Crystal & Space group & System & Theory & Result & lab value \\
\hline
potassium lutetium oxide KLuO2 & P6_3/mmc, hexagonal & +4.5% shear strain between [1-100] and [11-20] & PBEsol & computed bandgap 3.58 eV & - \\
beryllium mercury sulfide BeHg3S4 & P-43m, cubic & - & TASK & CBM effective mass 0.17 m₀ & - \\
cubic Mg2Si & - & -2.4% uniaxial strain along [001] & HSE06 & computed bandgap 0.39 eV & unstrained Mg2Si (Fm-3m): band gap = 0.77 eV (extrapolated to 0 K) \\
YPdP & F-43m & - & EV93 & directional harmonic mean hole mass ⟨1/m_h*⟩⁻¹ 0.159 m₀ & - \\
aluminum gallium nitride AlGaN2 & R3m, rhombohedral & +0.8% biaxial strain in the (0001) plane & SCAN & computed bandgap 2.93 eV & - \\
B2 TiRu & Pm-3m & +4.5% shear strain between [001] and [110] & PBEsol & N(E) within ~0.2 eV of E_F 0.253 states/eV per atom; average band velocity magnitude at E_F 7.319 10⁵ m/s; E_strain 8.092 meV per atom; shearing stress (τ) 4.113 GPa & - \\
Pt-Al compound Pt5Al & P-62m, hexagonal & on the lattice of Pt5In & HSE06 & minimum optical phonon frequency ω_min at the Γ point (imaginary modes negative) 38.60 1/cm & - \\
ZnScRbBr3Cl3 & P1, triclinic & - & HSE06 & max. Γ phonon freq. (computed cell) 309.7 1/cm; mixing energy relative to RbScZnBr6 and RbScZnCl6 in the P312 structure 0.629 meV per atom & - \\